Computed values

rutile HfO2 (P42/mnm) by GW (G0W0@PBEsol) → theoretical E$_{g}$ (direct) 5.649 eV; vs experiment: HfO2 (monoclinic, P21/c): smallest direct gap 5.61 eV (powder, 300 K, diffuse reflectance)
trigonal Se (P3221), -1.2% biaxial strain in the (0001) plane by PBE+D3(BJ) → energy relative to the unstrained structure 0.815 meV atom⁻¹, average in-plane stress (tensile positive) -0.401 GPa
orthorhombic CuAl (Pmmn, No. 59), +1.2% isotropic strain within the (010) plane by EAM (force field) (remark: doubtful: it relaxed to a cell whose proportions differ from the given one's by over 8%) → cell volume per atom 14.6 Å^3/atom; vs experiment: unstrained CuAl (C2/m): volume 14.03 Å³/atom (diffraction)
bcc Fe (Im$\bar{3}$m, No. 229) by r²SCAN → magnetization M 2.64 μB/atom; vs experiment: saturation moment per atom 2.22 μB (ground state)
monoclinic Mo$_{4}$S$_{6}$SeTe (Pm, No. 6) by PBE+D3(BJ) → average electron effective mass 0.73 m₀
full-Heusler Ga$_{2}$IrLi, -3% isotropic strain within the (001) plane by r²SCAN (remark: doubtful) → energy relative to the unstrained structure 2.997 meV atom⁻¹
ZrW2TaSi8 (C222) by r²SCAN → DOS within ~0.4 eV of E$_{F}$ 0.282 states/eV per atom
cubic RuGe (Pm$\bar{3}$m, No. 221) by LDA (remark: without LO-TO splitting) → maximum zone-center phonon frequency (no LO-TO splitting) 169 cm-1
monoclinic Mn$_{3}$Nb$_{3}$Li$_{4}$Te$_{2}$O$_{16}$ (Cm, No. 8), uniaxially strained by +2.4% along [010], zero transverse strain by PBE (remark: not the ground state) → magnetization M 0.50 μB/atom
SrSnS3 (R3m), at 1.5 GPa by rev-vdW-DF2 → theoretical bandgap energy 0.34 eV
tetragonal HgCu$_{2}$SiTe$_{4}$ (I$\bar{4}$, No. 82) by PET-MAD-S 1.6 (machine-learned potential) → bulk modulus 53 GPa
TiCoNi2 (Amm2) by PBE → maximum site-projected spin moment 0.780 μB
Li2ZrWO6 (R3), -1% biaxial strain in the (0001) plane by MACE-MPA-0 (machine-learned potential) → energy relative to the unstrained structure 1.520 meV atom⁻¹, average in-plane stress (tensile positive) -2.163 GPa
tetragonal AgKO (I4/mmm, No. 139), +4.5% [110]/[001] shear strain by AM05 → theoretical bandgap energy 1.56 eV
cubic InNaGeF$_{6}$ (F$\bar{4}$3m, No. 216) by PET-MAD-S 1.6 (machine-learned potential) → lowest ω$_{opt}$(Γ) (< 0 if imaginary) 69.89 cm-1
orthorhombic Sn$_{2}$Fe$_{3}$Mo$_{3}$ (Amm2, No. 38), -2.4% strain applied along the [001] axis by MACE-MPA-0 (machine-learned potential) → cell volume per atom 15.5 Å^3/atom